Ba₂SbBr (R3̄m, No. 166) by PET-OMAD-S (machine-learned potential) => volume 40.8 Å³ per atom
PdK₂S₂ (Immm, No. 71) by RPA@r2SCAN => formation energy -1.12 eV per atom
ordered BaS₀.₇₅Se₀.₂₅ (Pm3̄m, No. 221) by PBEsol => elastic constant C44 17.46 GPa, Poisson's ratio (Hill average) 0.264, longitudinal speed of sound in a polycrystal 4.120 km/s, transverse speed of sound in a polycrystal 2.334 km/s, elastic Debye temperature 241.9 K
BeCN₂ (I4̄2d, No. 122), at 3 GPa by PBEsol => volume 9.0 Å³ per atom
AuLa₂LiO₂Se₂ (P4̄m2, No. 115) by LDA (remark: doubtful) => static dielectric constant 20.2
ordered Bi₂PSe₁.₅S₀.₅ (Cm, No. 8) by r2SCAN => hole mass (harmonic mean over directions) 0.301 m_e, highest zone-centre vibration of the computed cell 439.9 cm⁻¹
Li₃PS₄ (I4̄2m, No. 121) by r2SCAN+D3(BJ) => lowest optical phonon at the zone centre (negative if imaginary) 102.3 cm⁻¹, mean electronic relative permittivity 3.984, long-wavelength refractive index (mean over directions) 1.996, birefringence (extraordinary less ordinary index) 0.044
SnGaZr₄C₂ (P6̄m2, No. 187) by PET-OMAD-S (machine-learned potential) => bulk modulus 123 GPa
VSc₂C₂ (C2/c, No. 15) by r2SCAN => electron-phonon coupling constant λ 0.265, electrons' mean free path at 300 K 6.081 nm
KLiBe2As2 (P-3m1) by r2SCAN => hole mass (harmonic mean over directions) 0.354 m_e
fluorite-type In₂Pt by LDA => density of states within about 0.2 eV of the Fermi level 0.367 states/eV per atom, mean Fermi velocity 11.70 10⁵ m/s
ordered Ba₀.₂₅Sr₀.₇₅CdIn (Pm, No. 6) by PBEsol (remark: without LO-TO splitting) => highest zone-center phonon 144 cm⁻¹
Al₂Cr₃Ti (P4/mmm, No. 123) by PBEsol => magnetic moment 1.10 μB per atom
thortveitite (Sc₂Si₂O₇), at 12 GPa by r2SCAN => lowest optical phonon at the zone centre (negative if imaginary) 135.2 cm⁻¹, mean lattice thermal conductivity at 300 K 7.219 W/(m K), mean lattice thermal conductivity at 300 K with a single isotope of each element 7.228 W/(m K); vs measured: Sc2Si2O7 (C2/m) at ambient pressure: thermal conductivity = 9.3 W/(m K) (polycrystal, 295 K, steady-state thermoreflectance)
Cu8SnSi (P4/m) by MACE-MPA-0 (machine-learned potential) => formation energy -0.02 eV per atom
Pd₇Ca (Fm3̄m, No. 225) by PBEsol (remark: without LO-TO splitting) => highest zone-center phonon 268 cm⁻¹
CaYNi2 (P4/mmm) by RPA@r2SCAN => formation energy -0.14 eV per atom
B₂PSb (P4̄m2, No. 115), +1.12% [110]/[001] shear strain by PBEsol => mean distance to the nearest neighbour 2.058 Å, shortest distance from Sb to its first shell of neighbours 2.204 Å, longest distance from Sb to its first shell of neighbours 2.213 Å
GaCu₂PSe₄ (I4̄2m, No. 121) by r2SCAN => formation energy -0.18 eV per atom
AlGaBP₃ (P3m1, No. 156) by r2SCAN => electron effective mass 0.37 electron masses
Ga₃Ni₂Co (P4/mmm, No. 123), at 6 GPa by LDA => density of states within about 0.2 eV of the Fermi level 0.534 states/eV per atom
ordered RbLiCdSe₁.₅S₀.₅ (C2, No. 5) by HSE06 (remark: doubtful: it includes the strain energy of another functional's geometry) => energy of mixing from RbLiCdS2 and RbLiCdSe2 in the I-4m2 structure 2.285 meV/atom
BiGeTe₂ (R3̄m, No. 166) by HISS => density of states within about 0.2 eV of the Fermi level 0.447 states/eV per atom, mean Fermi velocity 10.02 10⁵ m/s
Zr2Ti3WC6 (P4/mmm) by HSE06 => density of states within about 0.4 eV of the Fermi level 0.230 states/eV per atom